First-principles data

| crystal | symmetry | system | experiment | method | average volume per atom [A^3/atom] |
|---|---|---|---|---|---|
| zinc-blende Si₀.₅Ge₀.₅ | F-43m, cubic | biaxially strained by -1.5% in the (001) plane | - | WC | 21 |
| monoclinic barium nickel germanide Ba₂Ni₅Ge₄ | C2/m, monoclinic | - | - | PBEsol | 19 |
| Mg2C | Fm-3m | - | - | PET-MAD-S 1.6 (machine-learned potential) | 13 |
| K2NiF4-type Sr₂ZrO₄ | - | - | - | SevenNet-0 (machine-learned potential) | 16 |
| orthorhombic B₃As₂Sb | Imm2, orthorhombic | - | - | PBE | 15 |
| orthorhombic ordered Ga₀.₂₅Al₀.₇₅P₀.₂₅Sb₀.₂₅As₀.₅ | Amm2, orthorhombic | - | - | PET-OMat-S (machine-learned potential) | 24 |
| orthorhombic ordered Ga₀.₅Al₀.₅P₀.₅Sb₀.₅ | I2₁2₁2₁, orthorhombic | - | - | PBE | 25 |
| trigonal HfSi₃C₂Ge₂ | P3m1, trigonal | external pressure of 6 GPa | - | PET-OMat-S (machine-learned potential) | 14 |
| orthorhombic ordered In₀.₇₅Al₀.₂₅Sb | Pmm2, orthorhombic | - | - | RPBE | 36 |
| Cu2InGaS4 | I-4 | - | - | PBE | 21 |
| zinc-blende BP | F-43m, cubic | biaxially strained by +3% in the (001) plane | unstrained BP (F-43m): volume 11.77 Å³/atom (diffraction) | SCAN | 12 |
| Hf2NbNiSi4 | Pm | - | - | r2SCAN | 16 |